{"compound": "HfSnCl8", "space_group": "No. 3", "method": "PBE+D3(BJ)", "volume [Å³/atom]": 27.4}
{"compound": "ordered Ta0.5Nb0.5C", "space_group": "No. 156", "method": "LDA", "remark": "doubtful: it includes the strain energy of another functional's geometry", "energy relative to the P-3m1 structure [meV/atom]": -1.80}
{"compound": "double perovskite Sr2AlTaO6", "method": "PBE", "density [g/cm³]": 6.554, "mean distance to the nearest neighbour [Å]": 2.108, "lattice constant a [Å]": 7.860, "mean distance from the Al site to its 6 nearest neighbours [Å]": 1.932, "observed": "a = 7.791 Å (double perovskite)"}
{"compound": "Cs4BaBr6", "space_group": "No. 167", "system": "+2.4% strain applied along the [11-20] axis", "method": "PBEsol", "volume [Å³/atom]": 41.5}
{"compound": "In3GaSbP3", "space_group": "No. 160", "system": "(0001) plane strained biaxially by -1%", "method": "r2SCAN", "lowest optical phonon at the zone centre (negative if imaginary) [cm⁻¹]": 57.90}
{"compound": "Sr2ScNiO5", "space_group": "No. 46", "method": "PBE+U", "energy of formation [eV/atom]": -2.78}
{"compound": "TaMo5N6", "space_group": "No. 12", "system": "P = 6 GPa", "method": "PBEsol", "lattice constant a [Å]": 12.32, "lattice constant b [Å]": 2.828, "lattice constant c [Å]": 7.484, "density [g/cm³]": 10.53, "mean distance to the nearest neighbour [Å]": 2.146, "shortest distance from Ta to its first shell of neighbours [Å]": 2.156}
{"compound": "CaAgCoAs2", "space_group": "I-4m2", "system": "-1.5% biaxial strain in the (110) plane", "method": "PBEsol", "remark": "not the ground state", "net moment [μB/atom]": 0.16}
{"compound": "Ni2Ge", "space_group": "No. 194", "system": "(0001) plane strained biaxially by -2%", "method": "PBE", "density of states within about 0.2 eV of the Fermi level [states/eV per atom]": 0.616, "energy relative to the unstrained cell [meV/atom]": 13.04, "mean in-plane stress, positive in tension [GPa]": -8.498}
{"compound": "WMoSe3Te", "space_group": "P3m1", "system": "at 4.5 GPa", "method": "HSE06@PBE", "theoretical band gap [eV]": 0.82}
{"compound": "RuCo3Si4", "space_group": "No. 146", "system": "+4.5% shear deformation between [0001] and [1-100]", "method": "PET-OMat-S (machine-learned potential)", "energy relative to the unstrained cell [meV/atom]": 7.665, "shear stress [GPa]": 4.782}
{"compound": "Sc2Pd3Al3", "space_group": "No. 115", "method": "PBEsol", "lattice constant a [Å]": 3.914, "lattice constant c [Å]": 8.422, "density [g/cm³]": 6.307, "mean distance to the nearest neighbour [Å]": 2.768, "shortest distance from Sc to its first shell of neighbours [Å]": 2.768, "longest distance from Sc to its first shell of neighbours [Å]": 2.910}
{"compound": "ordered AlSe0.5S0.5", "system": "atomically thin sheet", "method": "r2SCAN", "remark": "without LO-TO splitting", "top optical phonon [cm-1]": 478}
{"compound": "SnSi2C3", "space_group": "Cm", "system": "+0.75% biaxial strain in the (001) plane", "method": "PBE", "theoretical smallest direct gap [eV]": 1.390}
{"compound": "WOTe", "space_group": "P-6m2", "system": "on the lattice of WOSe", "method": "rev-vdW-DF2", "remark": "doubtful: differences from other cells or methods may come from unequal k-meshes, smearings or other settings", "lowest optical phonon at the zone centre (negative if imaginary) [cm⁻¹]": 22.49}
{"compound": "K2MgVF7", "space_group": "No. 74", "method": "PBE+U", "largest spin moment on one atom [μB]": 1.890}
{"compound": "Au3Ag2In2Si3", "space_group": "No. 6", "method": "r2SCAN", "density of states within about 0.2 eV of the Fermi level [states/eV per atom]": 0.318}
{"compound": "NaReO4", "space_group": "I41/a", "method": "r2SCAN", "volume [Å³/atom]": 13.8}
{"compound": "SnC5Si2", "space_group": "No. 156", "method": "GFN1-xTB (tight binding)", "remark": "without LO-TO splitting", "top optical phonon [cm-1]": 1037}
{"compound": "SnGe3Se3Te", "space_group": "No. 6", "method": "rev-vdW-DF2", "remark": "without LO-TO splitting", "top optical phonon [cm-1]": 207}
{"compound": "MoWS2Se2", "space_group": "P-6m2", "system": "+1.5% biaxial strain in the (0001) plane", "method": "GFN1-xTB (tight binding)", "mean electron mass [m_e]": 0.55}
{"compound": "ordered NiGe0.25Si0.75", "space_group": "No. 6", "system": "(001) plane strained biaxially by -1.5%", "method": "PBE", "density of states within about 0.2 eV of the Fermi level [states/eV per atom]": 0.289, "energy relative to the unstrained cell [meV/atom]": 5.411, "mean in-plane stress, positive in tension [GPa]": -4.514}
{"compound": "wurtzite InN", "method": "PBEsol", "lowest optical phonon at the zone centre (negative if imaginary) [cm⁻¹]": 83.89}
{"compound": "ZrTa2Mo3C6", "space_group": "P2/m", "system": "+0.8% biaxial strain in the (001) plane", "method": "PET-MAD-S 1.6 (machine-learned potential)", "energy relative to the unstrained cell [meV/atom]": 1.532, "mean in-plane stress, positive in tension [GPa]": 2.890}
{"compound": "vacancy-ordered double perovskite Rb2SnCl6", "method": "GW (G0W0@PBE)", "theoretical smallest direct gap [eV]": 5.078, "observed": "optical gap = 4.42 eV (powder, diffuse reflectance)"}
{"compound": "MoTe2", "system": "atomically thin sheet", "method": "PET-OMat-S (machine-learned potential)", "remark": "without LO-TO splitting", "top optical phonon [cm-1]": 292}
{"compound": "Na2InPb", "space_group": "No. 216", "method": "PBEsol", "density of states within about 0.2 eV of the Fermi level [states/eV per atom]": 0.620, "mean Fermi velocity [10⁵ m/s]": 6.501, "elastic constant C11 [GPa]": 25.09, "elastic constant C12 [GPa]": 27.52, "elastic constant C44 [GPa]": 9.13}
{"compound": "PbNbO3", "space_group": "No. 221", "method": "PBEsol", "energy of formation [eV/atom]": -2.07}
{"compound": "RuIrCo", "space_group": "No. 156", "system": "(0001) plane strained biaxially by -2.25%", "method": "vdW-DF-C09", "theoretical band gap [eV]": 0.00}
{"compound": "ordered Hf0.5Zr0.5N", "space_group": "No. 187", "system": "(0001) plane strained biaxially by -1%", "method": "PBEsol", "remark": "doubtful", "mean Fermi velocity [10⁵ m/s]": 4.859}
{"compound": "LaScAl2O6", "space_group": "No. 164", "method": "MACE-MPA-0+D3(BJ) (machine-learned potential)", "volume [Å³/atom]": 11.8}
{"compound": "YSn2Pb", "space_group": "No. 123", "method": "PBEsol", "remark": "doubtful: it includes the strain energy of another functional's geometry", "energy of formation [eV/atom]": -0.45}